Computed values

crystal  space group  case  experiment  method  remark  result
Pd2PtSrAs  C2/m  -  -  r2SCAN  -  unit-cell edge length a 8.421 Å; unit cell dimension b 8.422 Å; c-axis length 5.523 Å
MgFe2  P63/mmc  -  -  PBEsol  -  minimum optical phonon frequency ω_min at the Γ point (imaginary modes negative) 77.86 cm-1
tetragonal molybdenum monoboride  -  -  volume 10.23 Å³/atom (diffraction)  r2SCAN  -  V/N 10.3 Å^3/atom
Ir2AuSi2  I4/mmm  (101) surface, 3.5 Å film  -  PBEsol  -  specific surface energy 1.93 J/m²
InAg2Mg2  P4/mbm  -  -  PBEsol  doubtful  average DOS within approximately ±0.4 eV of the Fermi level 0.269 states/eV per atom
Al2SnTe  I-42d  -  -  r2SCAN  doubtful  hole effective mass m_h* harmonically averaged over directions 0.217 m_0
MnSr2TeO6 (100) surface  I4/m  film thickness 11.2 Å  -  r2SCAN+rVV10  not the ground state  E_vac − E_CBM 4.67 eV
Cu2Pt9Ta  P4/mmm  Mo_Ta, 1/4 substitution  -  r2SCAN+D3(BJ)-ATM  -  energy of substitution 2.03 eV
WIr3  Pmmn  (001) surface, 9.6 Å film  -  BEEF-vdW  -  E_vac − E_F 5.45 eV
Ga2PBi  I-42d  (110) surface, 10.4 Å film  -  HSE06  -  calculated electronic band gap 1.08 eV
RuY2Ca  -  thin (110)-oriented layer, thickness t ≈ 10 Å (ordered-cell indices)  -  PBEsol  -  unit-cell edge length a 4.811 Å; unit cell dimension b 9.441 Å; average nearest-neighbour interatomic distance 2.977 Å; thickness between the outermost atoms 8.077 Å
Ca6Mg2N  Fm-3m  -  -  r2SCAN  -  E_form -0.35 eV/atom
PbTi2Ba3O9  P-3m1  N_O (next to 2 Ti), 1/18 substitution  -  PBEsol  -  calculated widest DOS gap near the Fermi level E_F 0.942 eV; calculated energy gap between occupied and unoccupied states 0.000 eV
niobium hemicarbide  -  thin (010)-oriented layer, ~8 Å thick, outermost Nb replaced by Zr  -  PBEsol  -  average nearest-neighbour interatomic distance 2.139 Å; thickness between the outermost atoms 6.291 Å; nearest-neighbour distance from a substitution site to the rest of the slab 2.130 Å
orthorhombic tungsten monoboride (100) surface  -  film thickness 4.7 Å  -  PBEsol  -  specific surface energy 4.08 J/m²
CdAgKS2  P2/c  neutral Ag_Cd, cell size N_atoms = 30  -  LDA  -  total magnetization of the cell 0.991 Bohr magnetons; maximum site-projected spin moment 0.182 Bohr magnetons
BiPd7Te2 (100) surface  I4/mmm  film thickness 6.5 Å  -  r2SCAN  doubtful  average DOS within approximately ±0.2 eV of the Fermi level 0.556 states/eV per atom
Al5P3As2  C2  (100) surface, 4.4 Å film  -  r2SCAN  -  calculated electronic band gap 0.00 eV
permanganate of potash (001) surface  Pnma  film thickness 11.1 Å  -  HISS  -  ionization potential 9.29 eV
Sc2Si3  Fdd2  (100) surface, 9.0 Å film  -  LDA  -  E_vac − E_F 3.81 eV
ordered Hf0.25Zr0.5Ti0.25S2  Cm  neutral Hf_Zr (site 2 of 2), 24-atom cell, chemical potentials of the pure elements  -  r2SCAN  doubtful: it includes the strain energy of another functional's geometry  defect formation enthalpy ΔH_f -0.11 eV
TiAu3NaTe4  P-43m  neutral V_Ti, 36-atom cell, chemical potentials of the pure elements  -  r2SCAN  -  defect formation enthalpy ΔH_f 4.20 eV
ordered Zr5Zn0.5Cd0.5Pb3  P-31m  -  -  LDA  doubtful: it includes the strain energy of another functional's geometry  E_form -0.39 eV/atom
FeCo (110) surface  Pm-3m  film thickness 7.9 Å  -  PBEsol  -  average nearest-neighbour interatomic distance 2.378 Å; film thickness t from the outermost nuclear positions 5.992 Å; shortest interatomic contact 2.332 Å
ordered PbSe0.25S0.75  Cmmm  -  -  SevenNet-0 (machine-learned potential)  -  polycrystalline shear modulus in the Voigt-Reuss-Hill approximation 21.99 GPa; Hill Young's modulus E_H 57.22 GPa; Poisson's ratio (Voigt–Reuss–Hill average) 0.301; v_L (polycrystal) 3.212 km s⁻¹; v_t (polycrystal) 1.714 km s⁻¹; θ_D from the mean sound velocity 188.1 K
ZrMn6AlSn5  P-6m2  neutral Al-on-Sn antisite (site 3 of 4), 39-atom cell, from the pure elements  -  PBEsol  -  defect formation enthalpy ΔH_f -0.10 eV
BiZn2Ba4Sb3  Cm  -  -  HSE06  -  volumetric mass density 5.615 g/cm³; average nearest-neighbour interatomic distance 3.082 Å; unit-cell edge length a 18.04 Å; unit cell dimension b 4.809 Å; c-axis length 8.552 Å; angle β between the conventional lattice vectors a and c 90.25 deg
Ru2CuAl3  P4/nmm  (100) surface, 6.3 Å film  -  r2SCAN  -  E_vac − E_F 4.86 eV
IrPdSi2  Pmc21  (010) surface, 18.2 Å film  -  HSE06  -  calculated electronic band gap 0.00 eV
Pd7Mn3 (100) surface  C2/m  film thickness 13.6 Å  -  r2SCAN  not the ground state  average DOS within approximately ±0.2 eV of the Fermi level 0.596 states/eV per atom; spin polarisation of the electronic states near the Fermi level -25.54 %; maximum site-projected spin moment 4.284 Bohr magnetons
Cd2OTe  I-42d  -  -  SevenNet-l3i5 (machine-learned potential)  -  E_form -0.66 eV/atom
Al3AgTi2  Amm2  neutral V_Ag, cell size N_atoms = 36  -  r2SCAN  -  average outward displacement of the defect's nearest neighbors -0.030 Å; maximum host-atom displacement 0.118 Å